Computed values

At the GGA-PBEsol level, KYO2 in R-3m shows a mean atomic volume of 15.7 Å³ per atom.
At the GGA-PBE level, B1 PbSe shows a mean atomic volume of 30.1 Å³ per atom. Experimentally, it has a volume of 28.67 Å³/atom (298 K, diffraction).
According to PET-OMAD-S (machine-learned potential), SiO$_2$ in P6$_2$22 (+2% uniaxial strain along [0001]) has a mean atomic volume of 13.9 Å³ per atom. As measured, unstrained SiO2 (P6222) has a volume of 13.23 Å³/atom (diffraction).
According to GGA-PBEsol, half-Heusler NbFeSb (+4.5% uniaxial strain along [001]) has a mean atomic volume of 17.5 Å³ per atom.
At the r2SCAN+D3(BJ) level, InSbSe$_3$ in C2/m shows a mean atomic volume of 26.1 Å³ per atom.
According to PET-OMat-S (machine-learned potential), B2 TiPt in Pm-3m has a mean atomic volume of 16.0 Å³ per atom. Experiment gives TiPt (Pm-3m) a volume of 16.26 Å³/atom (diffraction).
According to LDA, ZrPbSi$_3$Ge$_5$ in P1 has a mean atomic volume of 20.5 Å³ per atom.
According to GGA-PBE, La$_2$GaAl$_2$As in Imm2 (+0.8% biaxial strain in the (001) plane) has a mean atomic volume of 24.3 Å³ per atom.